Computed values

Calculations on a vanadium substitutional on Al in Ti5Al2C3 MAX phase (sublattice concentration 1/8) with r2SCAN yield a lattice constant a of 3.057 Å, a lattice constant c of 48.68 Å, a mean distance from the doped site to its 12 nearest neighbours of 2.977 Å and a change in volume per atom of -0.112 %.
Calculations on the (110) surface of monoclinic calcium pyrovanadate (Ca2V2O7) [C2/m] (5.6 Å thick) with GW (G₀W₀@PBE) yield a computed smallest direct gap of 6.863 eV. Measurements on bulk Ca2V2O7 (P-1) find a band gap of 2.67 eV (powder, UV-visible absorption edge).
With r2SCAN, we obtain for orthorhombic Ti2NbNi3Cu3Al3 [Imm2] a mean distance from Nb to its 8 nearest neighbours of 2.604 Å.
With mBEEF, we obtain for orthorhombic BeHg3Te4 [Amm2] a volume of 31.4 Å³ per atom.
With MACE-MPA-0 (machine-learned potential), we obtain for a neutral Ba vacancy (site 1 of 2) in Ba2NH [R3m] (28-atom cell, from the pure elements) a formation energy of 1.98 eV.
Calculations on neutral antisite Nb on the Al sublattice (Nb_Al) in tetragonal YNb2Al4 [I4/mmm] (supercell of 28 atoms) with PBEsol (remark: doubtful: the average over energy may be far from the value at the Fermi level itself, and can even change the other way) yield a density of states within about 0.4 eV of the Fermi level of 0.622 states/eV per atom.
Calculations on the triclinic KHSe3(100) surface [P-1] (6.3 Å thick) with HISS yield a computed smallest direct gap of 2.449 eV.
With MS-B86bl, we obtain for a Pb substitutional on Ga (Pb_Ga) in monoclinic Cu2Ga2SeTe3 [C2] (sublattice concentration 1/8) a computed gap between filled and empty levels of 0.000 eV.
Calculations on neutral antisite Mg on the Cd sublattice (Mg_Cd) (site 1 of 3) in tetragonal MgCd6ZnS8 [P-42m] (supercell of 32 atoms) with r2SCAN yield a mean outward shift of the defect site's first shell of neighbours of -0.082 Å and a largest shift of a host atom of 0.083 Å.
With HSE06, we obtain for the rhombohedral Al2B3P4As(11-20) surface [R3m] (6.9 Å thick) an ionization energy of 5.88 eV.
Calculations on an O substitutional on P (O_P) in tetragonal SrPdP [I41md] (sublattice concentration 1/10) with r2SCAN yield a lattice constant a of 4.241 Å, a lattice constant c of 14.45 Å, a mean distance from the doped site to its 3 nearest neighbours of 2.337 Å and a change in volume per atom of -0.113 %.
Calculations on the tetragonal SrAg2Al2(110) surface [P4/nmm] (8.8 Å thick) with PBEsol yield a work function of 3.71 eV.
Calculations on monoclinic Al3In2GaP4As2 [Cm] with MACE-MPA-0 (machine-learned potential) yield a volume of 23.4 Å³ per atom.
Calculations on double perovskite La2FeCoO6 [R-3] with PET-OMat-S+D3(BJ) (machine-learned potential) yield an elastic constant C44 of 84.54 GPa, a Poisson's ratio (Hill average) of 0.284, a longitudinal speed of sound in a polycrystal of 6.273 km/s, a transverse speed of sound in a polycrystal of 3.446 km/s and an elastic Debye temperature of 506.0 K.
Calculations on the (110) surface of NbMo2Pt [Ama2] (8.2 Å film) with PBEsol yield a work function of 4.41 eV.
With r2SCAN, we obtain for orthorhombic Cs2K4I5Br [Amm2] a volume of 49.0 Å³ per atom.
Calculations on Sb4Te2S [R-3m] with r²SCAN+D3(BJ) yield a lattice constant a of 4.192 Å and a lattice constant c of 41.86 Å.
Calculations on the tetragonal YTi2Co3(110) surface [P4/mmm] (4.2 Å thick) with vdW-DF-C09 (remark: doubtful: it includes the strain energy of another functional's geometry) yield a surface energy of 1.96 J/m².
With rev-vdW-DF2, we obtain for a neutral missing Pd atom (v_Pd) in rhombohedral Pd2Se3 [R-3c] (30-atom simulation cell, Se-rich chemical potentials) (remark: doubtful: it includes the strain energy of another functional's geometry) a formation energy of -0.01 eV.
With HSE06, we obtain for a Mg substitutional on In (Mg_In) in orthorhombic InAlB2P4 [Pmm2] (sublattice concentration 1/4) a computed gap between filled and empty levels of 0.000 eV.
With HSE06, we obtain for a Hg substitutional on Cd (Hg_Cd) (site 4 of 4) in monoclinic MgCd4S3Se2 [Cm] (sublattice concentration 1/16) a lattice constant a of 21.84 Å, a lattice constant b of 4.210 Å, a lattice constant c of 5.943 Å, a mean distance from the doped site to its 4 nearest neighbours of 2.595 Å and a change in volume per atom of 0.088 %.
With HSE06, we obtain for the (11-20) surface of RuB [P-6m2] (9.9 Å film) a computed band gap of 0.00 eV.
With optB88-vdW, we obtain for monoclinic TiV2NbO8 [Pm] a volume of 17.2 Å³ per atom.
Calculations on monoclinic Ag3La2GaO6 [C2/m] with HSE06 yield a computed band gap of 3.22 eV.